{"compound": "chalcopyrite ZnSnAs2", "space_group": "I-42d", "system": "Ca_Zn defect, 1 in 8", "method": "r2SCAN", "cell length a [Å]": 5.932, "c-axis lattice parameter [Å]": 11.86, "⟨dNN⟩ (dopant site, 4-fold coordination) [Å]": 2.768, "volume change per atom [%]": 3.122}
{"compound": "In2GaAs3", "space_group": "P2_1", "method": "r2SCAN", "cell length a [Å]": 5.975, "lattice constant b [Å]": 5.956, "c-axis lattice parameter [Å]": 9.388}
{"compound": "HfPd3Te7Se", "space_group": "P3m1", "method": "r²SCAN+rVV10", "cell length a [Å]": 3.989, "c-axis lattice parameter [Å]": 22.47}
{"compound": "PbZrO3", "space_group": "P21/c", "expt.": "PbZrO3 (Pbam): density 8.3 g/cm³", "method": "HSE06", "cell length a [Å]": 7.151, "lattice constant b [Å]": 5.555, "c-axis lattice parameter [Å]": 7.648, "ρ [g cm⁻³]": 7.658, "mean distance to the closest neighbouring atom [Å]": 2.093, "angle between the a and c axes of the conventional cell [degrees]": 98.44}
{"compound": "InAl5As6", "space_group": "C2", "system": "Ga substituting for In, 1 in 4", "method": "r2SCAN", "cell length a [Å]": 12.80, "lattice constant b [Å]": 5.728, "c-axis lattice parameter [Å]": 8.098, "⟨dNN⟩ (dopant site, 4-fold coordination) [Å]": 2.470, "volume change per atom [%]": -0.886}
{"compound": "cubic SrTiO3", "space_group": "Pm-3m", "system": "Gd substituting for Ti, 25% Gd", "method": "PBEsol", "cell length a [Å]": 4.003, "⟨dNN⟩ (dopant site, 6-fold coordination) [Å]": 2.130, "volume change per atom [%]": 8.867}
{"compound": "Hf6IrSb2", "space_group": "P31m", "method": "r2SCAN", "cell length a [Å]": 7.782, "c-axis lattice parameter [Å]": 3.616}
{"compound": "CuB4O7", "space_group": "Cmcm", "system": "Ge_B defect (site 2 of 2), 1 in 16", "method": "r2SCAN", "cell length a [Å]": 11.00, "lattice constant b [Å]": 6.569, "c-axis lattice parameter [Å]": 5.171, "⟨dNN⟩ (dopant site, 4-fold coordination) [Å]": 1.713, "volume change per atom [%]": 4.557}
{"compound": "aragonite (CaCO3)", "expt.": "a = 5.739, b = 4.962, c = 7.971 Å (diffraction, on the paper's own axes), density 2.9 g/cm³ (aragonite, specific gravity, rounded)", "method": "HSE06", "cell length a [Å]": 5.771, "lattice constant b [Å]": 4.965, "c-axis lattice parameter [Å]": 7.963, "ρ [g cm⁻³]": 2.914, "mean distance to the closest neighbouring atom [Å]": 1.504, "smallest interatomic separation [Å]": 1.273}
{"compound": "Ba4Sb3", "space_group": "I-43d", "system": "Sr_Ba defect, 1 in 16", "method": "r2SCAN", "cell length a [Å]": 10.49, "⟨dNN⟩ (dopant site, 9-fold coordination) [Å]": 3.730, "volume change per atom [%]": -0.877}
{"compound": "NaTi2Cl6", "space_group": "P-31m", "method": "r2SCAN", "cell length a [Å]": 6.225, "c-axis lattice parameter [Å]": 6.289}
{"compound": "Cs2AgAuCl6", "space_group": "I4/mmm", "expt.": "a = 7.39, c = 11.03 Å (K7_6)", "method": "HSE06", "cell length a [Å]": 7.472, "c-axis lattice parameter [Å]": 11.45, "ρ [g cm⁻³]": 4.070, "mean distance to the closest neighbouring atom [Å]": 2.621, "smallest interatomic separation [Å]": 2.305}
{"compound": "Sr2PdCu4Sb3", "space_group": "C222", "method": "r2SCAN", "cell length a [Å]": 6.238, "lattice constant b [Å]": 6.261, "c-axis lattice parameter [Å]": 10.76}
{"compound": "VNi2Al", "space_group": "Fm-3m", "expt.": "a = 5.803 Å (experimental value quoted from da Rocha et al.)", "method": "r2SCAN", "cell length a [Å]": 5.748, "ρ [g cm⁻³]": 6.830, "mean distance to the closest neighbouring atom [Å]": 2.489, "smallest interatomic separation [Å]": 2.489}
{"compound": "NaBa3Ru2O9", "space_group": "P-3m1", "system": "Ca_Ba defect (site 1 of 2), 1 in 6", "method": "r2SCAN", "cell length a [Å]": 5.688, "c-axis lattice parameter [Å]": 7.133, "⟨dNN⟩ (dopant site, 12-fold coordination) [Å]": 2.797, "volume change per atom [%]": -1.601}
{"compound": "Bi2InSb3Te9", "space_group": "P3m1", "system": "Sn_Bi defect (site 1 of 2), 1 in 6", "method": "r²SCAN+D3(BJ)", "cell length a [Å]": 4.310, "c-axis lattice parameter [Å]": 30.83, "⟨dNN⟩ (dopant site, 6-fold coordination) [Å]": 3.082, "volume change per atom [%]": -0.663}